| Compound | Symmetry | Case | Theory | Remark | Result | experiment |
|---|---|---|---|---|---|---|
| IrPd | P-6m2 | - | PBEsol+SOC | - | density of states N(E) averaged over approximately EF ± 0.2 eV 1.591 states/eV per atom | - |
| VIr3 | Pm-3m | 3 GPa | DFT-r2SCAN | - | atomic volume 13.7 Å^3/atom | VIr3 (Pm-3m) at ambient pressure: volume 13.85 Å³/atom (diffraction) |
| V4AuSiC2 | P-6m2 | - | DFT-PBEsol | - | G_VRH 102.3 GPa; Young's modulus E in the Hill approximation 265.2 GPa; elastic constant C11 344.9 GPa; elastic constant C12 138.0 GPa; elastic constant C13 156.6 GPa; elastic constant C33 352.8 GPa | - |
| Ba2Ag5LaSe5S | Cm | +1% biaxial strain in (010), no Poisson relaxation | r2SCAN50 | - | calculated Eg^dir 4.558 eV | - |
| TiMoZnAl | Pmmm | on the lattice of TiMoAuAl | DFT-HSE06 | - | calculated band-gap energy 0.00 eV | - |
| HfTiSnPtSe8 | P2/m | - | r2SCAN+D3(BJ) | - | atomic volume 23.8 Å^3/atom | - |
| HZnOF | Pnma | - | MN12-SX | - | calculated Eg^dir 4.584 eV | - |
| LaIrSiN | P4/nmm | - | DFT-PBEsol | - | density of states N(E) averaged over approximately EF ± 0.2 eV 0.333 states/eV per atom; G_VRH 90.51 GPa; Young's modulus E in the Hill approximation 231.6 GPa; elastic constant C11 265.9 GPa; elastic constant C12 120.0 GPa; elastic constant C13 115.2 GPa | - |
| RbY2InS4 | P-6m2 | +2% biaxial strain in (11-20), no Poisson relaxation | DFT-r2SCAN | - | energy difference ΔE with respect to the unstrained lattice 7.007 meV per atom; mean biaxial stress (tension positive) 2.019 GPa | - |
| ScGa2Al2N5 | R3m | - | PET-OMat-S (machine-learned potential) | - | atomic volume 11.9 Å^3/atom | - |
| zinc-blende InSb | F-43m | uniaxial strain ∥ [001]: +2.4% | DFT-r2SCAN | - | atomic volume 35.5 Å^3/atom | unstrained InSb (F-43m): volume 34.12 Å³/atom (diffraction) |
| Co2Zn2Si | P-3m1 | - | MS2 | - | formation enthalpy -0.10 eV/atom | - |
| CaLaRhCo | Amm2 | - | DFT-PBEsol | - | density of states N(E) averaged over approximately EF ± 0.2 eV 0.816 states/eV per atom; Fermi-surface average of vF 2.023 10⁵ m/s; spin polarisation of the electronic states near the Fermi level -34.79 %; maximum local spin moment 0.724 μB | - |
| GaAl4P5 | I-4 | - | BEEF-vdW | - | atomic volume 20.9 Å^3/atom | - |
| BaRhNiGa2 | I-4m2 | - | PET-OMat-S (machine-learned potential) | without LO-TO splitting | top zone-centre optical mode 248 cm-1 | - |
| In2BiSbSe4 | P2/m | -1.6% biaxial strain in the (001) plane | DFT-r2SCAN | - | a-axis lattice constant 7.227 Å; lattice constant b 4.171 Å; length of lattice vector c 7.681 Å; ρ 6.617 g cm⁻³; mean nearest-neighbour distance 2.973 Å; min. Bi–1NN distance 2.963 Å | - |
| Ta2CrMn2Co | C2/m | - | RPA@PBEsol | doubtful: it includes the strain energy of another functional's geometry | formation enthalpy -0.17 eV/atom | - |
| Pb3CdSSe3 | Imm2 | (001) in-plane biaxial strain of +0.5% | DFT-HSE06 | - | calculated Eg^dir 1.592 eV | - |
| Cs2AgRhCl6 | Fm-3m | - | DFT-PBEsol | - | hole effective mass mh* harmonically averaged over directions 2.810 m0; G_VRH 14.94 GPa; Young's modulus E in the Hill approximation 39.60 GPa; elastic constant C11 56.85 GPa; elastic constant C12 28.08 GPa | - |
| V3GaO8 | Cm | uniaxial strain ∥ [010]: -3.6% | r2SCAN+D3(BJ) | - | atomic volume 11.1 Å^3/atom | - |
| YScCSe | P-3m1 | - | DFT-PBEsol | - | K0 113 GPa | - |
| ZrCr2 | Fd-3m | lattice parameters set to TaCr2 values | DFT-r2SCAN | - | lowest optical-branch frequency at the BZ center (negative for an imaginary mode) 215.6 cm-1 | - |
| Pd2MgCu3 | P4/mmm | - | DFT-PBEsol | without LO-TO splitting | top zone-centre optical mode 287 cm-1 | - |
| MgCd2S3 | Immm | - | DFT-r2SCAN | - | atomic volume 19.5 Å^3/atom | - |
| WMoRu2 | Pmmm | - | optB88-vdW | - | density of states N(E) averaged over approximately EF ± 0.2 eV 1.099 states/eV per atom; Fermi-surface average of vF 4.686 10⁵ m/s | - |
| α-AgGaO2 | - | - | DFT-r2SCAN | - | threshold energy for strong absorption (10 per micrometer) 3.370 eV; reflectivity at 589 nm 18.37 %; refractive index at 589 nm 2.500; extinction coefficient κ (λ = 589 nm) 0.000; refractive index at 193 nm 1.088; extinction coefficient κ (λ = 193 nm) 0.934 | - |
| Ba2MgCd3Ge4 | C222 | (001) in-plane biaxial strain of +1% | DFT-r2SCAN | doubtful | density of states N(E) averaged over approximately EF ± 0.2 eV 0.304 states/eV per atom | - |
| Zr3N4 | R-3m | - | BEEF-vdW | - | atomic volume 12.5 Å^3/atom | Zr3N4 (I-43d): volume 10.94 Å³/atom (diffraction) |
| C54 TiSi2 | Fddd | (010) in-plane biaxial strain of +1% | MACE-MPA-0 (machine-learned potential) | - | atomic volume 14.2 Å^3/atom | unstrained TiSi2 (Fddd): volume 14.14 Å³/atom (diffraction) |
| Pb3Si5 | I-42m | - | DFT (LDA) | - | K0 58 GPa | - |
| Sr2MgH6 | P-3m1 | - | DFT-HSE06 | - | formation enthalpy -0.48 eV/atom | - |
| VPt5 | Cmmm | - | BEEF-vdW | - | atomic volume 15.4 Å^3/atom | - |